Computed values

compound  symmetry  system  theory  remark  result  experimental value
InAl₂P₃  P3m1, trigonal  at 6 GPa  MACE-MPA-0+D3(BJ) (machine-learned potential)  -  V/N 21 Å³/atom  -
W₃MoO₁₂  Pmm2, orthorhombic  -  PET-OMAD-S (machine-learned potential)  -  V/N 14 Å³/atom  -
RuFe₂Pt  P4/mmm, tetragonal  uniaxially strained by +0.8% along [110]  PBEsol  -  unit cell dimension a 3.842 Å; unit-cell edge length c 3.469 Å; density 13.23 g/cm3; mean NN distance 2.588 Å; min. Ru–1NN distance 2.588 Å; maximum distance from Ru to its first-shell neighbors 2.725 Å  -
GeSnSSe  R3m, rhombohedral  -  PBEsol  -  V/N 23 Å³/atom  -
Zr₃Si₃N₈  P6̄, hexagonal  +1.6% biaxial strain parallel to (0001), zero out-of-plane strain  PET-MAD-S 1.6 (machine-learned potential)  -  E_strained − E_unstrained 6.197 meV per atom; average in-plane stress (σ_xx + σ_yy)/2 (tensile > 0) 4.663 GPa  -
Nb2CGe  R-3m  on the lattice of Nb2CSi  LAK  -  near-Fermi-level density of states (DOS, window half-width ≈ 0.2 eV) 0.516 states/eV per atom; avg. Fermi velocity v_F 5.094 10⁵ m/s  -
rock-salt cadmium(II) telluride  Fm3̄m, cubic  -  PBE  without LO-TO splitting  top zone-centre optical mode 67 cm-1  CdTe (F-43m): highest zone-centre phonon = 141 cm⁻¹ (Raman scattering)
W₂Co₂CS  Pmn2₁, orthorhombic  -  SevenNet-0 (machine-learned potential)  -  V/N 12 Å³/atom  -
TaWN₂  Imm2, orthorhombic  +2.25% shear, axes [100] and [001]  MACE-MPA-0 (machine-learned potential)  -  E_strained − E_unstrained 2.250 meV per atom; shear stress component 3.086 GPa  -
NbTaW₂  P4/mmm, tetragonal  -  PBEsol  -  Debye temperature from elastic wave velocities 300.5 K  -
glaserite-type K₃NaSe₂O₈  -  uniaxially strained by +1.5% along [11̄00]  PBEsol  -  E_strained − E_unstrained 0.511 meV per atom; uniaxial stress (+ tensile, − compressive) 0.677 GPa  -
CaMgNH  I4₁md, tetragonal  (100) biaxial strain, ε = -1.5%  LDA  -  V/N 13 Å³/atom  -
zinc-blende ZnS  F4̄3m, cubic  (110) biaxial strain, ε = +1.5%  PBEsol+D3(BJ)  -  V/N 19 Å³/atom  unstrained ZnS (F-43m): volume = 20.51 Å³/atom (diffraction)
SnGeTe₂  Pmn2₁, orthorhombic  at 1 GPa  rev-vdW-DF2  -  maximum distance from Ge to its first-shell neighbors 2.828 Å; volumetric change -3.525 %  -
ZrSnSe4  P-3m1  -1% biaxial strain in the (0001) plane  r2SCAN+D3(BJ)  -  E_strained − E_unstrained 2.380 meV per atom; average in-plane stress (σ_xx + σ_yy)/2 (tensile > 0) -1.445 GPa  -
RuCoNi₂  Cc, monoclinic  -  SevenNet-l3i5 (machine-learned potential)  -  bulk modulus 233 GPa  -
Si5C3  Pm  at 3 GPa  vdW-DF2  -  near-Fermi-level density of states (DOS, window half-width ≈ 0.2 eV) 0.238 states/eV per atom  -
Pb₃Sn₅  C222, orthorhombic  -  r2SCAN  -  unit cell dimension a 3.236 Å; lattice parameter b 8.420 Å; unit-cell edge length c 17.22 Å; density 8.604 g/cm3; mean NN distance 3.086 Å  -
BiSbSeTe2  -  sheet  PW91  doubtful  hole effective mass (harmonic mean over directions) 0.271 m_e  -
hafnium(IV) selenide  P4₂/nmc, tetragonal  -  GW (G0W0@PBE)  -  calculated min. direct gap 0.613 eV  HfSe2 (1T, P-3m1): smallest direct gap = 2.02 eV (reflectivity)
Cd₂HgZnS₄  P3m1, trigonal  -  GW (G0W0@PBE)  -  calculated E_g 1.2 eV  -
In2GaAlO6  P-6m2  -  PBEsol  doubtful  hole effective mass (harmonic mean over directions) 1.802 m_e  -
NbW₂MoSe₈  Pmm2, orthorhombic  uniaxially strained by -3% along [001]  PBE+D3(BJ)  -  maximum distance from Se to its first-shell neighbors 2.567 Å; avg. transverse strain ε_T 0.579 %  -
CaCdO₂  P4/mmm, tetragonal  in the CaCuO₂ lattice  MACE-MPA-0 (machine-learned potential)  without LO-TO splitting  top zone-centre optical mode 962 cm-1  -